## MgO6Sb2 in P42/mnm, neutral oxygen self-interstitial, 36-atom cell
HSE06@PBE results
theoretical largest gap near EF: 3.305 eV
theoretical HOMO-LUMO gap: 3.305 eV
expt.: undoped MgO6Sb2 (P42/mnm): band gap 4.05 eV (powder, UV-vis diffuse reflectance)

## AsBiGe2Te5 in P3m1, bromine dopant on a tellurium site (next to 3 Bi), 20% Br
DFT (LDA) results
theoretical largest gap near EF: 0.489 eV
theoretical HOMO-LUMO gap: 0.000 eV